Simulation summary

| Crystal | Symmetry | Case | Method | Remark | Result | measured |
|---|---|---|---|---|---|---|
| AlGaO3 | R3c | (11-20) plane strained biaxially by +2% | GW (G₀W₀@PBE) | - | computed Eg^dir 5.841 eV | AlGaO3 (alloy, R-3c): band gap 6.45 eV (film, XPS energy-loss onset) |
| ScSi2NbO8 | I-4m2 | (110) plane strained biaxially by -3.6% | r²SCAN | - | a-axis lattice constant 6.519 Å; unit-cell parameter c 5.708 Å; ρ_calc 4.422 g/cm3; mean distance to the closest neighbouring atom 1.684 Å; minimum first-shell coordination distance d_min of Sc 2.103 Å; maximum distance from Sc to its first-shell neighbors 2.237 Å | - |
| 3R-CaSi2 | R-3m | started as R-3m (form 1) | LDA | - | near-Fermi-level density of states (DOS, window half-width ≈ 0.2 eV) 0.250 states/eV per atom; mean Fermi velocity ⟨vF⟩ 4.178 10⁵ m/s | - |
| VSnS4 | Cmmm | P = 2 GPa | GGA-PBEsol | - | near-Fermi-level density of states (DOS, window half-width ≈ 0.2 eV) 0.372 states/eV per atom; spin polarization P close to the Fermi level 61.59 %; highest spin moment of any atom 1.083 Bohr magnetons | - |
| ordered Sn0.375Ge0.625 | P3m1 | uniaxial strain ε = -1% along [1-100] | GFN1-xTB (tight binding) | - | strain energy 0.425 meV atom⁻¹; uniaxial tensile stress (negative in compression) -0.488 GPa | - |
| ordered In0.5Al0.5N | Pna21 | uniaxial strain ε = +2% along [010] | r²SCAN | - | maximum distance from N to its first-shell neighbors 1.908 Å; average lateral strain -0.580 % | - |
| YGe2InTe5 | P3m1 | - | optB88-vdW | - | computed Eg^dir 0.704 eV | - |
| YTaBr7Cl | P1 | (100) plane strained biaxially by +2.4% | PBE+D3(BJ) | doubtful | electron band mass 1.91 mₑ | - |
| RbN2 | I4/mmm | on the lattice of CsN2 | GGA-PBEsol | - | computed VBM–CBM gap 0.00 eV | - |
| MnFeCo3Ni3 | P-4m2 | - | PET-OMat-S (machine-learned potential) | - | elastic constant C44 134.1 GPa; Poisson's ratio from the Hill-averaged bulk and shear moduli 0.291; polycrystalline longitudinal sound velocity 5.651 km/s; transverse sound velocity vt of the polycrystalline aggregate 3.065 km/s; Debye temperature from elastic wave velocities 456.5 K | - |
| TiPtSi2 | Pmmm | -3.6% uniaxial strain along [010] | GGA-PBEsol | - | near-Fermi-level density of states (DOS, window half-width ≈ 0.4 eV) 0.542 states/eV per atom; strain energy 1.474 meV atom⁻¹; uniaxial tensile stress (negative in compression) -1.330 GPa | - |
| Mg24LuEu4 | I-43m | - | PBE+U | - | formation energy per atom -0.03 eV/atom | - |